Calculated properties

- ordered Cd$_{0.75}$Zn$_{0.25}$GeO$_{3}$ in R3, no. 146: DFT (r2SCAN) average volume per atom 11.0 Å³/atom
- Cs$_{2}$HgS in R3m, no. 160: r2SCAN+rVV10 average volume per atom 46.5 Å³/atom
- CaPoI in P4/nmm, no. 129: r2SCAN+rVV10 average volume per atom 34.0 Å³/atom
- cesium dihydrogen phosphate in Fdd2, no. 43: r2SCAN+rVV10 average volume per atom 14.4 Å³/atom [experiment: CsH2PO4 (P21/m): volume = 14.67 Å³/atom (diffraction)]
- MgGa$_{4}$N$_{4}$ in R-3m, no. 166: hybrid DFT (HSE06) average volume per atom 11.6 Å³/atom
- LiBa$_{2}$Cd in Fm-3m, no. 225: DFT-LDA average volume per atom 35.0 Å³/atom
- ScZrCo in Fmmm, no. 69: DFT (r2SCAN) average volume per atom 18.8 Å³/atom
- RhSbAs in P21/c: r2SCAN+rVV10 average volume per atom 19.5 Å³/atom
- MgHfN$_{2}$ in I4$_{1}$/amd, no. 141: hybrid DFT (HSE06) average volume per atom 11.2 Å³/atom
- rhenium(V) oxide in Cmmm, no. 65: DFT (r2SCAN) average volume per atom 12.8 Å³/atom
- antiperovskite Sr$_{3}$PbO: DFT (r2SCAN) average volume per atom 27.6 Å³/atom [experiment: volume = 27.32 Å³/atom (diffraction)]
- BiGeSBr$_{3}$ in P3m1, no. 156: r2SCAN+D4 average volume per atom 30.0 Å³/atom
- Rh2ZrGa in I4/mmm: DFT (r2SCAN) average volume per atom 15.5 Å³/atom
- ZnThTeO6 in Pna21: hybrid DFT (HSE06) average volume per atom 12.6 Å³/atom
- Rh3InPb2 in P63/mmc: r2SCAN+rVV10 average volume per atom 20.2 Å³/atom
- SrCaSi in Pnma, no. 62: DFT (r2SCAN) average volume per atom 30.3 Å³/atom [experiment: volume = 30.63 Å³/atom (diffraction)]
- cadmium hydroxybromide in P6$_{3}$mc, no. 186: r2SCAN+rVV10 average volume per atom 16.0 Å³/atom
- BaAgSn$_{3}$ in I4mm, no. 107: DFT (r2SCAN) average volume per atom 29.1 Å³/atom
- PtTeSe in P3m1, no. 156: r2SCAN+rVV10 average volume per atom 22.6 Å³/atom
- Li3AuS2 in R-3c: r2SCAN+rVV10 average volume per atom 17.0 Å³/atom [experiment: Li3AuS2 (Ibam): volume = 17.04 Å³/atom (153 K, diffraction)]
- K2PdBr4 in P4/mmm: r2SCAN+rVV10 average volume per atom 32.5 Å³/atom [experiment: volume = 33.79 Å³/atom (diffraction)]
- Mg$_{2}$PoBr$_{2}$ in R-3m, no. 166: HSE06+D3 average volume per atom 26.4 Å³/atom
- CaSb$_{2}$O$_{4}$ in P4$_{2}$/mbc, no. 135: DFT (r2SCAN) average volume per atom 18.7 Å³/atom
- PaRu in Cmcm: DFT (r2SCAN) average volume per atom 20.6 Å³/atom
- K$_{2}$H(NH$_{2}$) in Cm, no. 8: HSE06+D3 average volume per atom 15.5 Å³/atom
- TiBeP in P-62m, no. 189: DFT (r2SCAN) average volume per atom 12.0 Å³/atom
- YNiAl$_{2}$ in Cmcm, no. 63: DFT (r2SCAN) average volume per atom 17.7 Å³/atom
- Lu2FeN3 in Immm: DFT (r2SCAN) average volume per atom 11.8 Å³/atom
- HgIF in P-6m2, no. 187: r2SCAN+rVV10 average volume per atom 26.7 Å³/atom
- Na5BiMo4O16 in I41/a: DFT (r2SCAN) average volume per atom 14.5 Å³/atom
- Tc$_{2}$BeB in Amm2, no. 38: DFT (PBE) average volume per atom 10.3 Å³/atom
- bromine trifluoride in P2$_{1}$2$_{1}$2$_{1}$, no. 19: r2SCAN+rVV10 average volume per atom 15.3 Å³/atom [experiment: BrF3 (Cmc21): volume = 16.07 Å³/atom (diffraction)]